Compound & Symmetry & Case & Functional & Remark & Result & lab value \\
\hline
tetragonal Au$_{5}$SnSb & P4/mmm, No. 123 & - & SevenNet-0 (machine-learned potential) & - & bulk modulus B 86 GPa & - \\
monoclinic C$_{7}$H$_{7}$NO$_{2}$S$_{4}$ & P2$_{1}$/c, No. 14 & pressure: 3 GPa & r2SCAN+D4 & - & calculated E$_{g}$^dir 1.452 eV & - \\
Li6AsP & P-6m2 & - & HSE & - & volume per atom 15 A^3/atom & - \\
monoclinic C$_{18}$H$_{8}$N$_{4}$O$_{2}$ & P2$_{1}$/c, No. 14 & pressure: 4 GPa & HSE06+D3(BJ) & - & frequency of the lowest Γ-point optical mode (negative values denote imaginary frequencies) 42.10 cm⁻¹ & - \\
tetragonal ordered Ga$_{0.8}$Al$_{0.2}$P & I$\bar{4}$m2, No. 119 & pressure: 1.5 GPa & HSE & - & calculated band gap 2.2 eV & - \\
tetragonal Pd$_{9}$AgBi$_{2}$ & P4/mmm, No. 123 & pressure: 6 GPa & r2SCAN+SOC & - & volume per atom 16 A^3/atom & - \\
cubic Nb$_{3}$In & Pm$\bar{3}$n, No. 223 & - & HSEsol & - & density of states N(E) averaged over approximately E$_{F}$ ± 0.2 eV 1.057 states/eV per atom & - \\
orthorhombic ordered Cd$_{0.5}$Hg$_{0.5}$Se$_{0.5}$Te$_{0.5}$ & Pmm2, No. 25 & biaxial ε$_{∥}$ = +1%, (010) plane & LAK & - & volume per atom 35 A^3/atom & - \\
InB4N3P2 & R3m & - & TM & doubtful: it includes the strain energy of another functional's geometry & heat of formation -0.1 eV per atom & - \\
Ba2CrNbO6 & Fm-3m & +1.6% uniaxial strain along [111] & TASK & not the ground state; doubtful & directionally averaged hole effective mass (harmonic mean) 2.937 mₑ & - \\
YFeB & P4/nmm & at 8 GPa & DFT-LDA & - & net magnetic moment μ 0.0 μB per atom & - \\
trigonal V$_{2}$SnO$_{6}$ & P$\bar{3}$1m, No. 162 & in the ferromagnetic phase & r²SCAN & - & net magnetic moment μ 0.2 μB per atom & - \\
Mg3PN3 & P63/mmc & at 4.5 GPa & PET-OMAD-S+D3(BJ) (machine-learned potential) & - & volume per atom 12 A^3/atom & - \\
C5H5ClIN & P21/m & - & rVV10 & - & volume per atom 14 A^3/atom & volume = 14.63 Å³/atom (295 K, diffraction) \\
cubic CrCu$_{3}$ & Pm$\bar{3}$m, No. 221 & - & r²SCAN & not the ground state & volume per atom 13 A^3/atom & - \\
tetragonal Mn$_{2}$PtPdNi$_{2}$ & P4/mmm, No. 123 & pressure: 4 GPa & DFT-LDA & - & calculated band gap 0.0 eV & - \\
CaSn2S3 & P-3m1 & - & HSE & - & heat of formation -1.0 eV per atom & - \\
orthorhombic ordered Zn$_{0.75}$Hg$_{0.25}$Se & Fmm2, No. 42 & Aem2 site ordering & r²SCAN & - & heat of formation -0.7 eV per atom & - \\
Ta3Pd2 & I4/mmm & -3% biaxial strain in the (100) plane & PET-OMAD-S (machine-learned potential) & - & E$_{strain}$ 12.36 meV per atom; avg. in-plane stress (+ = tension) -4.056 GPa & - \\
orthorhombic CaCuO$_{2}$ & Cmmm, No. 65 & - & r²SCAN & - & longest O bond length in the first coordination shell 1.951 Å & - \\
NbAg3 & Fm-3m & - & HSE & doubtful: it includes the strain energy of another functional's geometry & heat of formation 0.5 eV per atom & - \\
tetragonal PtPd$_{3}$Ni$_{4}$ & I4/mmm, No. 139 & - & SevenNet-l3i5 (machine-learned potential) & without LO-TO splitting & highest optical phonon frequency at Γ 235 cm⁻¹ & - \\
FrKNaP & P-3m1 & - & N12-SX & - & calculated E$_{g}$^dir 0.316 eV & - \\
tetragonal SNF & P$\bar{4}$2$_{1}$c, No. 114 & - & r2SCAN+D3(BJ) & doubtful: two programs disagree under rev-vdW-DF2 & unit-cell parameter a 9.029 Å; cell parameter along the c axis 4.132 Å; longest N bond length in the first coordination shell 1.647 Å & a = 9.193, c = 4.299 Å (single crystal, X-ray diffraction) \\